Simulation summary

In2 S1 Te1 (No. 31)
functional: LDA
remark: doubtful: it relaxed to a cell whose proportions differ from the given one's by over 8%
mean atomic volume: 27 Å³/atom

Ag1 Au2 Mg2 Zn1 Zr2 (No. 115)
functional: rVV10
mean atomic volume: 19 Å³/atom

PoCl (C2/m), +2.25% biaxial strain in the (001) plane
functional: r2SCAN+D3(BJ)
mean atomic volume: 32 Å³/atom

vanadia (No. 2), at 3 GPa
functional: r²SCAN
mean atomic volume: 12 Å³/atom
expt.: V2O5 (Pmmn) at ambient pressure: volume 12.80 Å³/atom (292 K, diffraction)

molybdenum mononitride (No. 194), +1.5% uniaxial strain along [0001]
functional: BEEF-vdW
mean atomic volume: 10 Å³/atom
expt.: unstrained MoN (P63mc): volume 10.01 Å³/atom (diffraction)

Zn5SSe4 (R3m)
functional: SevenNet-l3i5+D3(BJ) (machine-learned potential)
mean atomic volume: 22 Å³/atom

La2 Na2 S1 Se3 (No. 8)
functional: mBEEF
mean atomic volume: 28 Å³/atom

In1 O6 Sc3 (No. 148)
functional: TM
mean atomic volume: 12 Å³/atom